Calculated properties

At the PBEsol+U level, lithium metatitanate (No. 15) (-2.4% biaxial strain in the (001) plane) shows a computed smallest direct gap of 2.839 eV.
According to DFT (PBEsol), VWO<sub>5</sub> (No. 107) (on the lattice of SnWO5) has a net magnetic moment of 0.13 μB per atom.
According to HSE06@PBE, NaLiNb<sub>2</sub>O<sub>6</sub> (No. 146) (+3% uniaxial strain along [0001]) has a computed smallest direct gap of 5.233 eV.
At the PET-OMAD-S (machine-learned potential) level, beta-trigermanium tetranitride (No. 176) (-1% biaxial strain in the (0001) plane) shows a volume of 12.2 Å³ per atom.
According to DFT (PBE), HfMoP<sub>2</sub> (No. 44) has a volume of 16.2 Å³ per atom.
At the PET-OMat-S (machine-learned potential) level, PtSi (F-43m) (at 12 GPa) shows a volume of 18.4 Å³ per atom. Experiment gives PtSi (Pnma) at ambient pressure a volume of 14.79 Å³/atom (diffraction).
At the DFT (r2SCAN) level, Pb<sub>2</sub>TiZrO<sub>6</sub> (No. 123) shows a hole mass (harmonic mean over directions) of 0.473 m_e.
At the rigid-ion Morse (force field) level, Mg<sub>6</sub>ZnO<sub>7</sub> (No. 166) (+1% biaxial strain in the (11-20) plane) shows an energy relative to the unstrained cell of 1.995 meV/atom and a mean in-plane stress, positive in tension of 3.337 GPa.
At the DFT (PBE) level, Hf<sub>3</sub>NbTi<sub>2</sub>C<sub>6</sub> (No. 12) shows a formation energy of -0.90 eV per atom.
At the PBE+U level, K<sub>2</sub>MnSe<sub>2</sub>O<sub>6</sub> (No. 166) shows a lattice constant a of 5.710 Å and a lattice constant c of 19.06 Å. Experiment gives it a = 5.615, c = 18.667 Å (diffraction).
At the DFT (PBE) level, NbAsP (No. 8) (at 12 GPa) (remark: doubtful: the average over energy may be far from the value at the Fermi level itself, and can even change the other way) shows a density of states within about 0.4 eV of the Fermi level of 0.142 states/eV per atom.
According to DFT-LDA, Cd<sub>2</sub>SSe (No. 31) (+1.2% shear strain between [100] and [010]) has an energy relative to the unstrained cell of 0.186 meV/atom and a shear stress of 0.194 GPa.
According to DFT (r2SCAN), MgIr<sub>2</sub>Si (No. 225) has a lowest optical phonon at the zone centre (negative if imaginary) of 161.0 cm⁻¹.
According to DFT (PBEsol), PbHgSSe (No. 160) has a mean electron effective mass of 0.22 electron masses.
At the HSE06@PBE level, Al4Te2SeS (P3m1) shows a computed band gap of 1.47 eV.
At the DFT (PBEsol) level, θ-aluminum(III) oxide shows a volume of 9.4 Å³ per atom. When Al2O3 (C2/m) is measured, the volume is 9.37 Å³/atom (diffraction).